compound & space group & case & method & cell volume per atom [Å^3/atom] & experiment \\
\hline
LaFeNi$_{4}$ & P-6m2 & -1.2% equibiaxial strain in (11-20) & DFT-PBEsol & 13.7 & - \\
ScIn$_{3}$C$_{3}$ & P-6m2 & - & DFT-r2SCAN & 17.9 & - \\
cubic perovskite CsPbF$_{3}$ & - & -0.75% equibiaxial strain in (001) & PET-OMAD-S (machine-learned potential) & 22.1 & unstrained CsPbF3 (Pm-3m): volume = 21.77 Å³/atom (diffraction) \\
SrScB$_{4}$C$_{4}$ & P4/m & -2% [110] uniaxial strain & PET-OMat-S (machine-learned potential) & 10.4 & - \\